Formula, Space group, System, expt., Method, Remark, Calculated G0W0 band gap to which the spectrum is shifted [eV]
MnGa2Se4, I-4, "gap: G0W0, wavelength: 589, thickness: 500", "band gap 2.67 eV (defective chalcopyrite, single crystal, 0 K, temperature-dependent optical absorption)", G0W0@r2SCAN, by VASP, 3.05
HfSnO4, "Cmmm, orthorhombic", "gap: G0W0, wavelength: 589, thickness: 500", -, G0W0@r2SCAN, -, 4.65
Re3Se4Cl, "P-1, triclinic", "gap: G0W0, wavelength: 589, thickness: 500", band gap 1.58 eV (scanning tunnelling spectroscopy), G0W0@r2SCAN, -, 1.92